## ZrTiSiGe (space group Pm)
LDA results
average DOS within approximately ±0.2 eV of the Fermi level: 0.274 states/eV per atom

## B2 ScAg
LDA results
average DOS within approximately ±0.2 eV of the Fermi level: 0.829 states/eV per atom
mean magnitude of the group velocity on the Fermi surface: 4.446 10⁵ m/s

## L10 PtPd (space group P4/mmm), -0.5% biaxial strain in the (001) plane
PBEsol results
remark: without LO-TO splitting
highest Γ-point phonon frequency: 216 1/cm

## C14 ZrMn2 (space group P63/mmc)
r2SCAN results
average DOS within approximately ±0.4 eV of the Fermi level: 0.868 states/eV per atom
DOS spin polarization near E_F: 16.44 %
largest atomic spin magnetic moment: 2.270 μB

## LaBiFe2O6 (space group R32)
PBE results
average DOS within approximately ±0.2 eV of the Fermi level: 0.508 states/eV per atom
DOS spin polarization near E_F: -57.38 %
largest atomic spin magnetic moment: 2.823 μB

## Na2FeGeO4 (space group Pmn2_1)
PBE+U results
mean atomic volume: 14.2 Å³ per atom

## boron nitride, two-dimensional (2D) nanosheet
LDA results
calculated min. direct gap: 4.602 eV

## scandium chromite (space group P4mm), at 3 GPa
WC results
largest atomic spin magnetic moment: 2.136 μB
observed: ScCrO3 (Pnma) at ambient pressure: ordered moment = 2.7 μB (for Cr, 1.5 K, neutron powder diffraction)

## Eu2Mn9Ru5 (space group I-42m)
PBE+U results
mean atomic volume: 16.1 Å³ per atom

## CuAu-ordered Ga2AsSb (space group P-4m2)
PET-OMat-S (machine-learned potential) results
lowest Γ-point phonon frequency excluding acoustic modes (imaginary reported as negative): 64.45 1/cm

## LaAgO3 (space group R-3c), started as R3c
r2SCAN results
energy difference ΔE with respect to the R-3c phase: 0.00 meV per atom

## In3AlGa2P3As3 (space group P31m), +1% biaxial strain in the (0001) plane
PBE results
mean atomic volume: 25.4 Å³ per atom